DFT results

Ba8Sr6Ni (R-3) was studied in DFT-r2SCAN, where its mean Bader charge (Ba) equals 0.49 e, its mean Bader charge (Sr) equals -0.34 e and its mean Bader charge (Ni) equals -1.87 e.

Within DFT-r2SCAN, Au3Ga2Sn (Pmma) is found to have a states at Fermi level with spin-orbit coupling of 0.32 per eV per atom.

Within DFT-r2SCAN, La2Cu4Zn5 (Fmmm) is found to have a volume of 17.6 Å³/atom.

CaLa3Zn4 (P4/mmm) was studied in DFT-r2SCAN, where its shear modulus equals 27.1 GPa, its Young's modulus equals 68.0 GPa, its Poisson ratio equals 0.25, its density equals 5.73 g/cm³, its hydrostatic bulk modulus equals 46.2 GPa and its universal anisotropy index equals 0.39.

FeAlO3 (Pnma) was studied in r2SCAN+U, where its mean electron mass equals 9.10 m_e.

Within r2SCAN+rVV10, SnGe2Te2Se (Cmc21) is found to have a mean electron mass of 0.50 m_e.

Within r2SCAN+rVV10, C26H40P2 (P-1) is found to have an elastic constant (C45) of 0.0 GPa, an elastic constant (C46) of -1.2 GPa and an elastic constant (C56) of -0.4 GPa.

Within r2SCAN+rVV10, Cs2MnRhS4 (C2/c) is found to have a volume of 27.8 Å³/atom.

Within DFT-r2SCAN, Sr2PdPtGa4 (Amm2) is found to have a states at the Fermi level per eV per atom of its element (Sr 4d) of 0.39, a states at the Fermi level per eV per atom of its element (Pd 4d) of 0.18, a states at the Fermi level per eV per atom of its element (Pt 5d) of 0.24, a states at the Fermi level per eV per atom of its element (Ga 4s) of 0.059 and a states at the Fermi level per eV per atom of its element (Ga 4p) of 0.46.

ScPtGa (Pnma) was studied in DFT-r2SCAN, where its states at the Fermi level equals 0.43 per eV per atom.

Within r2SCAN+rVV10, La4P2Cl3 (P-3m1) is found to have a plasma frequency of 3.10 eV, a rms Fermi velocity of 4.78 ×10⁵ m/s, a resistivity times mean free path of 26.5 ×10⁻¹⁶ Ω m², a lowest plasma frequency of 0.14 eV, a highest plasma frequency of 3.79 eV and a resistivity times mean free path along best axis of 17.7 ×10⁻¹⁶ Ω m².

Ti2AlB2 (P4/mbm) was studied in DFT-r2SCAN, where its interband ε2 (3 eV) equals 18 and its interband ε2 (5 eV) equals 7.2.

C6H9N7O3 (P-1) was studied in r2SCAN+rVV10, where its volume equals 9.0 Å³/atom. When it is measured, the volume is 9.78 Å³/atom (295 K, diffraction).

ordered Sr0.75Ca0.25Pd2 (R3m) was studied in DFT-r2SCAN, where its reflectance (450 nm) equals 45 %, its reflectance (550 nm) equals 60 %, its reflectance (633 nm) equals 59 % and its reflectance (650 nm) equals 58 %.

Within DFT-HSE06, Pb3Mn3(TeO6)(PO4)2 (P321) is found to have a theoretical least direct gap of 3.73 eV and a theoretical band gap with spin-orbit coupling of 3.31 eV.

Y2Pd15Ag2 (R-3m) was studied in DFT-r2SCAN, where its mean Bader charge (Y) equals 1.91 e, its mean Bader charge (Pd) equals -0.27 e and its mean Bader charge (Ag) equals 0.11 e.

La3Sb2S (Fddd) was studied in r2SCAN+rVV10, where its field gradient Vzz (S) equals -0.65 ×10²¹ V/m², its field gradient's asymmetry (S) equals 0.43, its quadrupole coupling size (S) equals 1.09 MHz and its highest NQR line (S) equals 0.559 MHz.

Within DFT-r2SCAN, thulium(III) sulfide (P2_1/m) is found to have a hole mass (along [10−1]) of 0.34 m_e, a hole mass (along b) of 2.0 m_e and a hole mass (at 2° from [101]) of 2.3 m_e.

AgHgAlF6 (P-31c) was studied in DFT-r2SCAN, where its electron density of states mass equals 0.58 m_e, its effective density of conduction states at 300 K equals 1.1e+19 per cm³, its distance to the next conduction band equals 0.97 eV, its hole mass equals 8.2 m_e, its hole density of states mass equals 25 m_e and its effective density of valence states at 300 K equals 3.2e+21 per cm³.

Ba6Te2Se3S (C2/m) was studied in r2SCAN+rVV10, where its bulk over shear modulus equals 1.73, its longitudinal sound speed equals 3.69 km/s, its transverse sound speed equals 2.11 km/s, its mean sound speed equals 2.34 km/s, its Debye temperature equals 208 K and its minimum lattice thermal conductivity equals 0.39 W/(m K).

SrMn3(P2O7)2 (P2_1/c) was studied in r2SCAN+U, where its electron mass (at 7° from a) equals 0.47 m_e, its electron mass (at 7° from the normal to the ab plane) equals 0.50 m_e and its electron mass (along b) equals 0.52 m_e.

Within r2SCAN+rVV10, SbTe5 (P2/m) is found to have a density of 6.64 g/cm³.

Within DFT-r2SCAN, Sr2(OH)2IBr (Cm) is found to have an electrons per atom (filled shells, O 2p) of 5.2, a band centre from the valence band top (filled shells, O 2p) of -2.16 eV, an electrons per atom (filled shells, H 1s) of 0.3, a band centre from the valence band top (filled shells, H 1s) of -4.89 eV, an electrons per atom (filled shells, I 5p) of 5.7 and a band centre from the valence band top (filled shells, I 5p) of -0.91 eV.

TmOs2Si2 (I4/mmm) was studied in DFT-r2SCAN (remark: metallic, and in good metals electrons carry most of the heat), where its electronic thermal conductivity by Wiedemann Franz at 300 K equals 37 W/(m K), its bulk over shear modulus equals 2.10, its longitudinal sound speed equals 4.98 km/s, its transverse sound speed equals 2.69 km/s, its mean sound speed equals 3.00 km/s, its Debye temperature equals 351 K and its minimum lattice thermal conductivity equals 0.89 W/(m K).

Nb4AuIn (Cmmm) was studied in DFT-r2SCAN (remark: metallic, and in good metals electrons carry most of the heat), where its electronic thermal conductivity by Wiedemann Franz at 300 K equals 36 W/(m K), its bulk over shear modulus equals 2.63, its longitudinal sound speed equals 4.90 km/s, its transverse sound speed equals 2.46 km/s, its mean sound speed equals 2.76 km/s, its Debye temperature equals 312 K and its minimum lattice thermal conductivity equals 0.79 W/(m K).

Within DFT-r2SCAN, VNi9In2 (P4/mmm) is found to have a shear modulus of 85.9 GPa, a Young's modulus of 224 GPa, a Poisson ratio of 0.31, a density of 9.33 g/cm³, a hydrostatic bulk modulus of 193 GPa and a universal anisotropy index of 0.80.

Within DFT-r2SCAN, Zr3TaCr8 (R3m) is found to have a volume of 14.7 Å³/atom.

Within DFT-r2SCAN, Hf2Co5AlB2 (P4/mbm) is found to have a resistivity times mean free path along worst axis of 47.2 ×10⁻¹⁶ Ω m² and a spin polarisation of current of 61 %.

CoNiIr2 (C2/m) was studied in DFT-r2SCAN, where its sizes of spin moments (with spin-orbit coupling, Co) equals 2.09 μB, its sizes of spin moments (with spin-orbit coupling, Ni) equals 0.81 μB, its sizes of spin moments (with spin-orbit coupling, Ir) equals 0.41 μB and its net spin moment (with spin-orbit coupling) equals 3.55 μB per formula unit.

La4AgSiN (Cmcm) was studied in DFT-r2SCAN, where its absorption of a small sphere in water (400 to 700 nm) equals 20 μm²/μm³ and its absorption of a small sphere in water (700 to 1350 nm) equals 5.6 μm²/μm³.

Within DFT-r2SCAN, La2TiRh4Sb3 (P-4m2) (remark: metallic, and in good metals electrons carry most of the heat) is found to have a bulk over shear modulus of 3.21, a longitudinal sound speed of 4.50 km/s, a transverse sound speed of 2.11 km/s, a mean sound speed of 2.38 km/s, a Debye temperature of 256 K and a minimum lattice thermal conductivity of 0.63 W/(m K).

Li2PbPuCl8 (P-1) was studied in r2SCAN+rVV10, where its site moments (Pu) equals 3.85 μB.